{"formula": "La4ZrN4", "sg": "R-3m, #166", "case": "(10-14) face", "xc": "r2SCAN", "remark": "perhaps lowered by a distortion", "γ_surf [J m-2]": 0.72}
{"formula": "Ti4ZnN2", "sg": "P63/mmc, #194", "case": "(10-11) face", "xc": "r2SCAN", "γ_surf [J m-2]": 2.13}
{"formula": "Zn15PtO12S4", "sg": "Cm, #8", "xc": "HSE06", "computed energy gap [eV]": 2.31}
{"formula": "NaPt2Ga4", "sg": "Pnma, #62", "case": "(011) face", "xc": "r2SCAN", "work function φ [eV]": 3.72}
{"formula": "HfTiGe4", "sg": "Amm2", "xc": "r2SCAN", "density [g/cm^3]": 8.44, "formation energy ΔE_cp relative to the most competing phases [meV atom⁻¹]": 52, "cohesive energy (E_coh) [eV atom⁻¹]": 4.86, "density of states at the Fermi level [per eV per atom]": 0.27}
{"formula": "GaAl7N8", "sg": "Cm", "xc": "r2SCAN", "remark": "no self-trapped carrier was found", "E_ST(h⁺) [eV]": 0.00}
{"formula": "Ta4Nb2C5", "sg": "C2/m, #12", "xc": "PBEsol", "bulk modulus K [GPa]": 279}
{"formula": "Cs2MgBr4", "sg": "I4/mmm, #139", "xc": "r2SCAN+rVV10", "computed energy gap [eV]": 4.51}
{"formula": "Ti4VSi3", "sg": "I4/mcm, #140", "case": "(321) face", "xc": "r2SCAN", "γ_surf [J m-2]": 2.34}
{"formula": "Zr2Ir6B", "sg": "Fm-3m, #225", "case": "(331) face", "xc": "r2SCAN", "work function φ [eV]": 4.49}
{"formula": "zinc-blende AlP", "sg": "F-43m, #216", "case": "iron substituting for aluminum", "xc": "the study of a defect (r2SCAN, against HSE06's band edges)", "E_form (mid-gap Fermi level, growth conditions favoring the defect) [eV]": 1.53}
{"formula": "YRu4Sn6", "sg": "I-42m, #121", "case": "neutral yttrium monovacancy", "xc": "r2SCAN with the RPA's correction", "Y vacancy formation energy with RPA correction [eV]": 4.58}
{"formula": "CuGe12Si16P3", "sg": "P1, #1", "xc": "HSE06", "computed energy gap [eV]": 0.59}
{"formula": "TlCu4Se3", "sg": "P4/mmm, #123", "xc": "r2SCAN+rVV10", "density [g/cm^3]": 7.62, "formation energy ΔE_cp relative to the most competing phases [meV atom⁻¹]": 20, "cohesive energy (E_coh) [eV atom⁻¹]": 3.61, "density of states at the Fermi level [per eV per atom]": 0.33}
{"formula": "skippenite (Bi2TeSe2)", "sg": "R-3m, #166", "case": "bismuth antisite on the selenium site", "xc": "the study of a defect in HSE06 (with r2SCAN+rVV10's lattice and size correction)", "E_C − E_D (HSE06) [eV]": 0.65, "defect acceptor ionization energy E_A − E_V calculated with HSE06 [eV]": 0.51, "distance of the deepest charge transition level from the closer band edge, calculated with HSE06 [eV]": 0.51}
{"formula": "SrCa7Sn4Se16", "sg": "C2/m, #12", "xc": "HSEsol", "net magnetization [μB/atom]": 0.00}
{"formula": "Tl2SiS3", "sg": "P-1", "xc": "optB86b-vdW", "net magnetization [μB/atom]": 0.00}
{"formula": "Sc6GeS3", "sg": "P21/m", "case": "(100) surface", "xc": "r2SCAN", "γ_surf [J m-2]": 1.05}
{"formula": "SrPtIn6", "sg": "P4/mmm, #123", "xc": "r2SCAN+rVV10", "elongation ratio of the Wulff shape": 1, "equilibrium crystal shape (ECS) flatness": 1.17, "surface area fraction of the dominant form on the equilibrium crystal shape [%]": 38, "⟨γ⟩_Wulff [J m-2]": 0.819, "energy of formation for a particle 5 nanometres in size [eV atom⁻¹]": -0.306, "sphericity (Wulff construction)": 0.95}
{"formula": "PbBi2Se4", "sg": "R-3m, #166", "xc": "G0W0 with spin-orbit coupling", "computed energy gap [eV]": 0.31, "measured": "band gap 0.32 eV"}
{"formula": "wurtz-stannite Li2CdSnS4", "xc": "QSGW with the vertex", "QP energy gap at the vertex-corrected QSGW level [eV]": 3.84, "E_g^dir (QSGW + vertex) [eV]": 3.84, "measured": "band gap 3.26 eV (orthorhombic), band gap 3.26 eV (powder, diffuse reflectance)"}
{"formula": "orthorhombic FeGaO3", "sg": "Pna21", "xc": "r2SCAN+U", "density [g/cm^3]": 5.51, "formation energy ΔE_cp relative to the most competing phases [meV atom⁻¹]": 10, "measured": "density 5.53 g/cm³ (orthorhombic, single crystal, X-ray density, Ga(2-x)Fe(x)O3 with x near 1, X-ray diffraction)"}
{"formula": "Zr5In4Al", "sg": "P4/mmm, #123", "xc": "r2SCAN+rVV10", "atomic volume [Å3/atom]": 21.2}
{"formula": "RbCu2(SO4)2(OH)·H2O", "sg": "Cm, #8", "xc": "r2SCAN", "computed energy gap [eV]": 1.51}
{"formula": "SbAsO4", "sg": "P21/m, #11", "xc": "r2SCAN", "electronic contribution to the dielectric constant from r2SCAN": 3.91}
{"formula": "Sm2Pd5Cu5", "sg": "Pmmm, #47", "case": "(112) face", "xc": "r2SCAN", "γ_surf [J m-2]": 1.57}
{"formula": "YIrSi", "sg": "P213, #198", "case": "(520) face", "xc": "r2SCAN", "γ_surf [J m-2]": 1.74}
{"formula": "Cd3ZnTe4", "sg": "I-42m, #121", "xc": "r2SCAN", "net magnetization [μB/atom]": 0.00}
{"formula": "perovskite SrBiO3", "xc": "HSE06 with spin-orbit coupling", "E_g,dir − E_g (HSE06+SOC) [eV]": 0.85, "spin–orbit lowering of the HSE06 gap E_g [eV]": 0.14}
{"formula": "Bi2In4Se9", "sg": "P21/m, #11", "xc": "r2SCAN", "electronic contribution to the dielectric constant from r2SCAN": 9.86}
{"formula": "TlSbP2S6", "sg": "P21", "xc": "the study of doping limits (r2SCAN+rVV10, against HSE06's band edges)", "lowest Fermi level attainable by p-type doping, referenced to the VBM [eV]": 0.60}
{"formula": "Li2AgSn2", "sg": "I41/amd, #141", "case": "(001) face", "xc": "r2SCAN", "work function φ [eV]": 4.08}